- orthorhombic Rb2RhCo2S4 (rubidium rhodium cobalt sulfide) (No. 69), (110) surface plane, 7.4 Å thick film: DFT (LDA) magnetization M 0.4 μ_B/atom
- Y4Zn3Al (R-3m), Mg substituting for Zn (site 2 of 2), 8.33% Mg: DFT (LDA) density of states N(E) averaged over approximately EF ± 0.4 eV 0.832 states/eV per atom
- Nb9Te16Se2 (P1), close pair: vdW-DF2 (remark: doubtful: it includes the strain energy of another functional's geometry) pairwise interaction energy ΔE_int (positive = repulsive) -0.037 eV
- monoclinic Hg4BiS2Cl5 (No. 4), Cd replacing Hg (site 2 of 4), 1 out of 8: DFT (r2SCAN) energy of substitution -1.0 eV
- triclinic Cs2SnHg2Te4 (cesium tin mercury telluride) (No. 2): hybrid DFT (HSE06) theoretical maximum gap around the Fermi energy 0.687 eV, theoretical energy gap between occupied and unoccupied states 0.687 eV
- orthorhombic TaIrSi (tantalum iridium silicide) (No. 62), W replacing Ta, 1 out of 8: DFT (LDA) density of states N(E) averaged over approximately EF ± 0.4 eV 0.370 states/eV per atom
- tetragonal MnFeCoPd intermetallic (No. 99), (110) surface plane, 5.8 Å thick film: DFT-PBEsol average nearest-neighbour interatomic distance 2.421 Å, height difference between the highest and lowest nuclei in the film 4.170 Å, separation of the closest pair of atoms 2.280 Å
- rhombohedral Sc4Pt2CuZn intermetallic (No. 166), (11-20) surface plane, 9.2 Å thick film: HISS density of states N(E) averaged over approximately EF ± 0.2 eV 0.559 states/eV per atom
- Cs2ThI6 (cesium thorium iodide), thin film exposing the (111) face, thickness t ≈ 14 Å (ordered-cell indices), Cl substitution at the outermost I sites: HSE12 theoretical smallest direct gap 4.814 eV
- Cd4Hg2Se3Te3 (P3m1): SCAN0 theoretical maximum gap around the Fermi energy 1.072 eV, theoretical energy gap between occupied and unoccupied states 1.072 eV
- orthorhombic Pd8AuIn2 intermetallic (No. 71), (010) surface plane, 10.6 Å thick film: hybrid DFT (HSE06) density of states N(E) averaged over approximately EF ± 0.2 eV 0.346 states/eV per atom
- tetragonal SmAu2Si2 (samarium gold silicide) (No. 139): DFT (r2SCAN) average volume per atom 19 Å3/atom
- monoclinic Ca2FeN2 (calcium iron nitride) (No. 12): optB88-vdW (remark: not the ground state) density of states N(E) averaged over approximately EF ± 0.4 eV 0.355 states/eV per atom, DOS spin polarization near EF -4.80 %, maximum atom-resolved spin moment 1.570 μ_B
- D0c Pt3Al: TM density of states N(E) averaged over approximately EF ± 0.4 eV 0.505 states/eV per atom
- tetragonal KAuGa2Te4 (potassium gold gallium telluride) (No. 82): PET-OMat-S (machine-learned potential) (remark: doubtful: it relaxed to a cell whose proportions differ from the given one's by over 8%) average volume per atom 35 Å3/atom
- orthorhombic Sr2CuO3 (strontium copper oxide) (No. 71), Gd replacing Sr, 1 out of 10: hybrid DFT (HSE06) (remark: doubtful: it includes the strain energy of another functional's geometry) energy of substitution -3.1 eV
- orthorhombic La3ZnO (lanthanum zinc oxide) (No. 74), neutral vacancy on the O sublattice, periodic cell with 30 atoms: r2SCAN+rVV10 density of states N(E) averaged over approximately EF ± 0.4 eV 0.758 states/eV per atom
- Nb2AlC MAX phase, Bi replacing Al, 1 out of 8: r2SCAN+D3(BJ)-ATM density of states N(E) averaged over approximately EF ± 0.4 eV 0.379 states/eV per atom
- rhombohedral CdSiO3 (No. 148): DFT (r2SCAN) average volume per atom 10 Å3/atom [experiment: CdSiO3 (P21/c): volume 12.62 Å³/atom (293 K, diffraction)]
- orthorhombic Mn5CuGe2 (manganese copper germanide) (No. 38): hybrid DFT (HSE06) theoretical bandgap energy 0.0 eV
- tetragonal TiNbSe (titanium niobium selenide) (No. 129), 2D sheet, 1 monolayer: HSE06+D3(BJ) density of states N(E) averaged over approximately EF ± 0.2 eV 0.435 states/eV per atom
- tetragonal La7Bi3N2 (lanthanum bismuth nitride) (No. 139): DFT-PBEsol density of states N(E) averaged over approximately EF ± 0.4 eV 0.780 states/eV per atom
- YMn4Al8 (I4/mmm), neutral Y-on-Al antisite (12-fold site), 26-atom cell, from the pure elements: DFT-PBEsol formation energy 2.7 eV
- In2AlAs2Sb (Cm), (010) surface, 10.8 Å film: hybrid DFT (HSE06) electron affinity (EA) 3.9 eV
- tetragonal Ta6RhSb (tantalum rhodium antimonide) (No. 115): DFT (r2SCAN) lattice constant a 5.206 Å, unit-cell edge length c 10.43 Å, density 15.39 g/cm3, average nearest-neighbour interatomic distance 2.647 Å, average bond length from Rh to its 12 closest atoms 2.891 Å
- tetragonal HfNb2CN2 (No. 107), (110) surface plane, 11.1 Å thick film: hybrid DFT (HSE06) density of states N(E) averaged over approximately EF ± 0.2 eV 0.196 states/eV per atom
- Hf2Se (P63/mmc): hybrid DFT (HSE06) theoretical bandgap energy 0.0 eV
- LaScSe2 (lanthanum scandium selenide), thin film exposing the (11-20) face, film thickness ~12 Å, plane indexed on the ordered lattice: MGGAC density of states N(E) averaged over approximately EF ± 0.2 eV 0.484 states/eV per atom
- tetragonal TaCo4Al3 intermetallic (No. 139): DFT-PBEsol density of states N(E) averaged over approximately EF ± 0.4 eV 0.487 states/eV per atom, DOS spin polarization near EF 27.84 %, maximum atom-resolved spin moment 0.599 μ_B
- HfSeTe (Cm), neutral Se vacancy (site 3 of 3), 27-atom cell: rVV10 density of states N(E) averaged over approximately EF ± 0.4 eV 0.417 states/eV per atom
- monoclinic SrBi2O4 (strontium bismuth oxide) (No. 12): r2SCAN0 theoretical maximum gap around the Fermi energy 4.415 eV, theoretical energy gap between occupied and unoccupied states 4.415 eV
- trigonal La3NiIn5 intermetallic (No. 157), Sn replacing In (9-fold site), 1 out of 15: hybrid DFT (HSE06) density of states N(E) averaged over approximately EF ± 0.4 eV 0.394 states/eV per atom